Calculated properties

DFT (r2SCAN) gives the sodium chloride NaCl an isotropic shear modulus of 18.2 GPa, an isotropic Young's modulus of 45.1 GPa, an isotropic Poisson's ratio of 0.239, an elastic constant C11 of 62.7 GPa, an elastic constant C12 of 11.9 GPa and an elastic constant C13 of 11.9 GPa. As measured, it has a shear modulus of 14.7 GPa, a Young's modulus of 40 GPa (polycrystal, hot forged), a Poisson's ratio of 0.25 (298 K), a C11 of 48.6 GPa (NaCl type, single crystal) and a C12 of 13.1 GPa (300 K).
optB86b-vdW predicts that post-perovskite CaPtO3 has an isotropic shear modulus of 75.1 GPa, an isotropic Young's modulus of 195 GPa, an isotropic Poisson's ratio of 0.298, an elastic constant C11 of 347 GPa, an elastic constant C12 of 97.4 GPa and an elastic constant C13 of 66.9 GPa.
AM05 predicts that the cerium nickel carbide CeNiC2 in Amm2, orthorhombic has an isotropic shear modulus of 67.8 GPa, an isotropic Young's modulus of 179 GPa, an isotropic Poisson's ratio of 0.323, an elastic constant C11 of 204 GPa, an elastic constant C12 of 83.8 GPa and an elastic constant C13 of 125 GPa.
PBE0 gives rutile SnO2 in P42/mnm an isotropic shear modulus of 101 GPa, an isotropic Young's modulus of 262 GPa, an isotropic Poisson's ratio of 0.294, an elastic constant C11 of 260 GPa, an elastic constant C12 of 176 GPa and an elastic constant C13 of 157 GPa. Measurements on SnO2 (P42/mnm) find a shear modulus of 101.67 GPa (rutile, 298 K, Hill average from single-crystal constants, ultrasonic pulse), a Young's modulus of 263 GPa (298 K), a Poisson's ratio of 0.291 (polycrystal, 293 K), a C11 of 261.7 GPa (cassiterite (rutile structure), 298 K), a C12 of 177 GPa (single crystal, ultrasonic pulse superposition) and a C13 of 155.5 GPa (cassiterite (rutile structure), 298 K).
rev-vdW-DF2 gives Co3Al2Si3O12 garnet an isotropic shear modulus of 87.0 GPa, an isotropic Young's modulus of 224 GPa, an isotropic Poisson's ratio of 0.286, an elastic constant C11 of 295 GPa, an elastic constant C12 of 114 GPa and an elastic constant C13 of 114 GPa.
DFT (PBEsol) predicts that the rubidium copper chloride Rb2CuCl4 in Cmce, orthorhombic has an isotropic shear modulus of 8.44 GPa, an isotropic Young's modulus of 21.4 GPa, an isotropic Poisson's ratio of 0.269, an elastic constant C11 of 40.7 GPa, an elastic constant C12 of 11.3 GPa and an elastic constant C13 of 11.3 GPa.
PBE+D3 predicts that perovskite KZnF3 in Pm-3m has an isotropic shear modulus of 35.0 GPa, an isotropic Young's modulus of 90.7 GPa, an isotropic Poisson's ratio of 0.297, an elastic constant C11 of 126 GPa, an elastic constant C12 of 48.6 GPa and an elastic constant C13 of 48.6 GPa. Experimentally, it has a shear modulus of 39.2 GPa (Voigt average of measured elastic constants), a Poisson's ratio of 0.289 (cubic perovskite, 295 K, Hill average of measured single-crystal elastic constants, ultrasonic pulse), a C11 of 134.5 GPa and a C12 of 52.7 GPa.
r2SCAN+D3 gives Ta4AlC3 MAX phase an isotropic shear modulus of 163 GPa, an isotropic Young's modulus of 405 GPa, an isotropic Poisson's ratio of 0.238, an elastic constant C11 of 498 GPa, an elastic constant C12 of 139 GPa and an elastic constant C13 of 148 GPa. When it is measured, the shear modulus is 132 GPa, the Young's modulus is 324 GPa and the Poisson's ratio is 0.23 (β).
revPBE+D3 gives CsH2PO4 in P21/m, monoclinic an isotropic shear modulus of 8.83 GPa, an isotropic Young's modulus of 23.2 GPa, an isotropic Poisson's ratio of 0.314, an elastic constant C11 of 71.6 GPa, an elastic constant C12 of 9.3 GPa and an elastic constant C13 of 8.7 GPa.
revTPSS predicts that monazite LaPO4 has an isotropic shear modulus of 51.7 GPa, an isotropic Young's modulus of 134 GPa, an isotropic Poisson's ratio of 0.297, an elastic constant C11 of 248 GPa, an elastic constant C12 of 70.5 GPa and an elastic constant C13 of 67.0 GPa. Experiment gives it a shear modulus of 58 GPa (polycrystal), a Young's modulus of 133 GPa (monazite) and a Poisson's ratio of 0.28 (monazite).
PBE0 predicts that BaMn2P2 in I4/mmm has an isotropic shear modulus of 32.8 GPa, an isotropic Young's modulus of 81.5 GPa, an isotropic Poisson's ratio of 0.243, an elastic constant C11 of 125 GPa, an elastic constant C12 of 13.2 GPa and an elastic constant C13 of 28.3 GPa.
PBE0 predicts that Sr2Co2O5 in Ima2 has an isotropic shear modulus of 51.9 GPa, an isotropic Young's modulus of 134 GPa, an isotropic Poisson's ratio of 0.288, an elastic constant C11 of 154 GPa, an elastic constant C12 of 83.2 GPa and an elastic constant C13 of 68.1 GPa.
revPBE+D3 predicts that 1T-TiSe2 has an isotropic shear modulus of 37.9 GPa, an isotropic Young's modulus of 91.9 GPa, an isotropic Poisson's ratio of 0.212, an elastic constant C11 of 125 GPa, an elastic constant C12 of 26.2 GPa and an elastic constant C13 of 24.0 GPa. As measured, it has a C11 of 120 GPa and a C12 of 42 GPa (trigonal, single crystal, inelastic neutron scattering).
optB86b-vdW predicts that filled skutterudite CeFe4P12 in Im-3 has an isotropic shear modulus of 136 GPa, an isotropic Young's modulus of 320 GPa, an isotropic Poisson's ratio of 0.174, an elastic constant C11 of 361 GPa, an elastic constant C12 of 65.4 GPa and an elastic constant C13 of 65.4 GPa.
DFT (PBEsol) gives PbFCl-type BaClF an isotropic shear modulus of 20.6 GPa, an isotropic Young's modulus of 54.1 GPa, an isotropic Poisson's ratio of 0.312, an elastic constant C11 of 77.7 GPa, an elastic constant C12 of 27.4 GPa and an elastic constant C13 of 38.2 GPa. In the lab, BaClF (P4/nmm) shows a C11 of 71.9 GPa (sound velocities), a C12 of 28.2 GPa (sound velocities) and a C13 of 31.9 GPa (sound velocities).
r2SCAN+D3 predicts that C54 TiSi2 in Fddd has an isotropic shear modulus of 128 GPa, an isotropic Young's modulus of 302 GPa, an isotropic Poisson's ratio of 0.179, an elastic constant C11 of 358 GPa, an elastic constant C12 of 23.1 GPa and an elastic constant C13 of 88.5 GPa. When it is measured, the shear modulus is 116.9 GPa (single crystal, Hill average of Nakamura's measured elastic constants), the Young's modulus is 255.6 GPa (orthorhombic) and the Poisson's ratio is 0.188 (single crystal, Hill average of Nakamura's measured elastic constants).